Calculated properties

Measurements on unstrained ZnSe (F-43m) find an electron mass of 0.13 m_e. We ran SOGGA11 on wurtzite ZnSe (+3% uniaxial strain along [11-20], other dimensions held) and found that its electron effective mass is 0.14 m_e.
We ran HSE on Ga5NPAs3 [#44] and found that its lattice constant a is 3.828 Å, its lattice constant b is 3.828 Å, its lattice constant c is 26.73 Å, its density is 5.243 g/cm³ and its mean distance to the nearest neighbour is 2.307 Å.